YVO3 (yttrium vanadium oxide) (No. 74) (uniaxially strained by +1% along [010]) was studied in GGA-PBEsol, where its total magnetic moment per atom equals 0.40 μ_B/atom.
Within r²SCAN, CaCdSi2O6 (No. 15) (using the CaZnSi2O6 cell parameters) (remark: without LO-TO splitting) is found to have a highest-frequency Γ mode without LO–TO splitting of 1129 cm^-1.
Within PBE+U, NbMn3P4O16 (No. 6) is found to have a total magnetic moment per atom of 0.58 μ_B/atom.
Sn4Si4C5Ge3 (No. 156) (at a pressure of 3 GPa) was studied in rev-vdW-DF2, where its average DOS within approximately ±0.4 eV of the Fermi level equals 0.159 states/eV per atom.
TiTaGe2Si2 (No. 5) was studied in GGA-PBEsol, where its V/N equals 14.9 Å^3/atom.
Within LDA, GeSiC2 (P3m1) (+3.6% biaxial strain in the (11-20) plane) is found to have a V/N of 11.6 Å^3/atom.
Li3In (I4/mmm) was studied in PW91, where its average DOS within approximately ±0.2 eV of the Fermi level equals 0.392 states/eV per atom and its ⟨vF⟩ equals 6.862 10⁵ m/s.
Within WC, L12 TiPd3 is found to have a ⟨vF⟩ of 2.508 10⁵ m/s, a shear modulus (VRH average) of 100.7 GPa, an E_Hill of 260.3 GPa, a c11 of 306.1 GPa, a c12 of 159.3 GPa and a c44 of 124.5 GPa.
AgScGe2O6 (R-3) was studied in GGA-PBEsol, where its calculated lowest direct band-gap energy E_dir equals 2.109 eV.
Within PET-OMat-S (machine-learned potential), GeSi7 (No. 146) is found to have a V/N of 18.8 Å^3/atom.
Within PBE+SOC, the Pt-Ru-Ga-Al compound PtRu2GaAl2 (No. 65) (at a pressure of 7.5 GPa) is found to have a D(EF) of 0.212 states/eV per atom.
WMoTe4 (tungsten molybdenum telluride) (No. 187) (+1.5% isotropic strain within the (0001) plane) was studied in HSE06@PBE, where its calculated band gap equals 1.05 eV.
Within GLLB-SC, NaInGeS4 (No. 173) (at a pressure of 8 GPa) (remark: doubtful) is found to have a harmonic mean of the directional hole effective masses of 1.341 m₀.
Within SevenNet-l3i5 (machine-learned potential), MnCoTe2 (manganese cobalt telluride) (No. 51) is found to have a lowest optical-branch frequency at the BZ center (negative for an imaginary mode) of -81.61 cm^-1.
InBN2 (Cm) (at 12 GPa) was studied in rev-vdW-DF2, where its average DOS within approximately ±0.4 eV of the Fermi level equals 0.084 states/eV per atom.
Within LAK, TiSnS4 (titanium tin sulfide) (No. 164) is found to have a calculated band gap of 0.72 eV.
the Ru-Ni-Cu compound RuNi2Cu (No. 187) was studied in r²SCAN (remark: doubtful: it includes the strain energy of another functional's geometry), where its E_form equals 0.14 eV per atom.
Within MACE-MPA-0 (machine-learned potential), Lu2GaScSe6 (lutetium gallium scandium selenide) (No. 187) is found to have a V/N of 26.7 Å^3/atom.
Within PET-OMat-S (machine-learned potential), the Mn-Co-Ni compound MnCoNi (No. 156) (remark: without LO-TO splitting) is found to have a highest-frequency Γ mode without LO–TO splitting of 277 cm^-1.
A two-dimensional structure of HfS2 (hafnium disulfide) (under an in-plane biaxial strain of +1.5%) was studied in GGA-PBEsol (remark: without LO-TO splitting), where its highest-frequency Γ mode without LO–TO splitting equals 316 cm^-1.
Within GFN1-xTB (tight binding), In2GaBN4 (No. 156) is found to have a V/N of 13.0 Å^3/atom.
Within r²SCAN, Pb2HgSe2Te (No. 71) is found to have an E_form of -0.41 eV per atom.
Within GGA-PBEsol, Mn3SSe2 (No. 12) is found to have a cell parameter a of 6.355 Å, a b lattice parameter of 11.10 Å, a c of 3.666 Å, a volumetric mass density of 5.561 g/cm3, a mean nearest-neighbour distance of 2.552 Å and a ∠(a, c) of the conventional cell of 124.9 degrees.
Within r²SCAN, Ba2WCrO6 (barium tungsten chromium oxide) (No. 139) is found to have a total magnetic moment per atom of 0.00 μ_B/atom.
Cs3KAg2As2 (cesium potassium silver arsenide) (No. 6) was studied in HSE06@PBE, where its calculated band gap equals 1.51 eV.
Within PBE+D3, Sn2CGe (No. 115) is found to have an average DOS within approximately ±0.2 eV of the Fermi level of 0.186 states/eV per atom and a ⟨vF⟩ of 3.724 10⁵ m/s.
Cs2Ge2Cl3Br3 (No. 8) was studied in GGA-PBEsol (remark: doubtful: it includes the strain energy of another functional's geometry), where its E_form equals -1.34 eV per atom.
tetragonal tungsten disilicide (No. 139) (uniaxially strained by -1% along [100]) was studied in LAK, where its average DOS within approximately ±0.2 eV of the Fermi level equals 0.065 states/eV per atom, its energy relative to the unstrained structure equals 1.733 meV atom⁻¹ and its applied uniaxial stress (σ > 0 for tension) equals -4.153 GPa.
Within AM05, fluorite cadmium fluoride (+1% isotropic strain within the (111) plane) is found to have a calculated lowest direct band-gap energy E_dir of 3.341 eV. As measured, unstrained CdF2 (Fm-3m) has a smallest direct gap of 8.7 eV.
Within GGA-PBE, Y2NiTiO6 (yttrium nickel titanium oxide) (No. 123) (remark: not the ground state) is found to have a V/N of 11.3 Å^3/atom.
L12 Pt3Pb (Pm-3m) was studied in GGA-PBE (remark: doubtful), where its ⟨vF⟩ equals 3.050 10⁵ m/s.
Within GGA-PBE, AlGaNSb (No. 7) is found to have a V/N of 18.7 Å^3/atom.